Calculated properties

## Ga₂AlPSb₂ in P3m1
PBEsol results
c44: 30.49 GPa
Poisson's ratio (Voigt–Reuss–Hill average): 0.259
empirical Vickers hardness estimate: 5.284 GPa
polycrystalline longitudinal elastic wave velocity v_l: 4.757 km/s
transverse acoustic velocity v_T in polycrystalline form: 2.715 km/s
Debye temperature from elastic constants: 304.4 K

## HfTi₂Re in Immm
r2SCAN results
remark: without LO-TO splitting
highest Γ-point phonon frequency: 267 1/cm

## RbBaSbCl6 in P312
HSE06+BSE results
exciton binding energy (lowest direct state): 1.290 eV
energy of the lowest optically active exciton: 3.211 eV
index of refraction at 589 nm (excitons included): 1.981

## KRbAuBr₃I in Pm
LDA results
calculated VBM–CBM gap: 0.0 eV

## Zr₆AuGa in Pm3̄
LDA results
density of states N(E) averaged over approximately E_F ± 0.2 eV: 0.931 states/eV per atom

## CaCuN in P4₂/mmc
LDA results
calculated smallest valence-to-conduction band gap at the same k-point: 0.433 eV

## RuTi₃CN in Amm2
PBEsol results
density of states N(E) averaged over approximately E_F ± 0.2 eV: 0.746 states/eV per atom

## β-MoSi2 in P6222
PBEsol results
remark: without LO-TO splitting
highest Γ-point phonon frequency: 417 1/cm
lab value: MoSi2 (I4/mmm): highest zone-centre phonon 440 cm⁻¹ (Raman scattering)

## Ag₂SiSe₃ in P2₁/c
PBEsol results
cell volume per atom: 23 Å³ per atom

## InGaSbAs in P4/nmm
r2SCAN results
cell parameter a: 5.659 Å
cell parameter along the c axis: 5.973 Å
ρ_calc: 6.618 g/cc
average nearest-neighbor distance: 2.764 Å

## Ag4Al3 in Immm, -1% biaxial strain in the (001) plane
r2SCAN results
cell parameter a: 2.945 Å
b lattice parameter: 3.881 Å
cell parameter along the c axis: 19.80 Å
ρ_calc: 7.517 g/cc
average nearest-neighbor distance: 2.765 Å
shortest Ag–X distance (X in the first shell): 2.735 Å

## orthorhombic LaGaO₃ in Pnma, +1.5% shear strain between [001] and [010]
PET-MAD-S 1.6 (machine-learned potential) results
remark: without LO-TO splitting
highest Γ-point phonon frequency: 694 1/cm